DFT results

| Compound | Space group | Case | Method | Remark | Result | observed |
|---|---|---|---|---|---|---|
| trigonal TiMoS3Te | P3m1 | point defect V(S) (q = 0) (site 1 of 3), 24-atom supercell | PBE+D3(BJ) | - | density of states within about 0.4 eV of the Fermi level 0.311 states/eV per atom; largest spin moment on one atom 0.000 μB | - |
| MnCoCuAl | P4mm | - | SevenNet-l3i5 (machine-learned potential) | not the ground state | elastic constant C44 98.77 GPa; Poisson's ratio (Hill average) 0.316; longitudinal speed of sound in a polycrystal 5.473 km/s; transverse speed of sound in a polycrystal 2.838 km/s; elastic Debye temperature 410.6 K | - |
| orthorhombic germanium selenide | - | isolated sheet, 3-layer stack | PBE0@PBE | - | electron affinity 3.10 eV | GeSe (Pnma): electron affinity = 4.27 eV (ionisation energy less the band gap) |
| monoclinic yttrium oxide | - | point defect V(Y) (q = 0) (site 2 of 3), O-rich case, periodic cell with 30 atoms | BLYP | doubtful: it includes the strain energy of another functional's geometry | formation energy 3.16 eV | - |
| LiAg2Ge | - | (110)-cut slab, ≈9 Å thick, Ag → Pd substitution at the outermost Ag sites | DFT (LDA) | - | work function 4.51 eV | - |
| tetragonal TiVO4(100) surface | I-4m2 | film 5.7 angstroms in thickness | DFT-PBEsol | - | net magnetic moment 0.14 μB/atom | - |
| black arsenic | - | isolated sheet, 5-layer stack | rev-vdW-DF2 | - | work function 4.56 eV | As (R-3m): work function = 3.75 eV (flagged relatively uncertain, photoemission) |
| trigonal AlBN2(11-20) surface | P3m1 | film 10.0 angstroms in thickness | HSE06@PBE | - | calculated band gap 3.74 eV | - |